Simulation summary

Formula  Symmetry  System  Functional  V/N [Å3/atom]  lab value
HfSi4C4Sn  R3m  -  rev-vdW-DF2  13.2  -
ordered Si0.5Ge2.5N4  Pm  ε_biax = +1.6% in the (001) plane  PET-OMat-S (machine-learned potential)  12.6  -
Sn4Cu3Au  P2/m  at 3 GPa  PET-OMAD-S (machine-learned potential)  18.7  -
wurtzite ZnS  P63mc  -2.4% biaxial strain in the (0001) plane  Stillinger-Weber (force field)  19.4  unstrained ZnS (P63mc): volume 19.81 Å³/atom (diffraction)
AlIn2AsSb2  Imm2  at 3 GPa  PBE+D4  29.1  -
Ga3InN3Sb  Pmm2  -  DFT (PBE)  16.1  -
luzonite-type Ga0.75Al0.25As  -  ε_biax = -1.2% in the (001) plane  GFN1-xTB (tight binding)  23.1  -
MgCaF4  Cmmm  [100] axis strained uniaxially by +1.2%  DFT-LDA  13.0  -
Al4GaP4As  R3m  at 6 GPa  DFT (r2SCAN)  19.7  -
baddeleyite-type TiO2  P21/c  -  DFT-LDA  9.3  volume 8.68 Å³/atom (diffraction)
ordered Si0.5Ge0.5  Cm  -  GFN1-xTB (tight binding)  23.1  -
MoNb3S8  Pmm2  [001] axis strained uniaxially by +1%  rev-vdW-DF2  19.1  -
ordered Zr0.75Ti0.25N  I4/mmm  -  PET-OMAD-S (machine-learned potential)  11.2  -
Ge5C3  Amm2  at 5 GPa  GFN1-xTB (tight binding)  15.2  -
PbGeCSi  P3m1  -  rev-vdW-DF2  20.4  -
BaSi  Cmcm  ε_biax = +1.5% in the (001) plane  DFT (PBEsol)  31.2  unstrained BaSi (Cmcm): volume 30.97 Å³/atom (diffraction)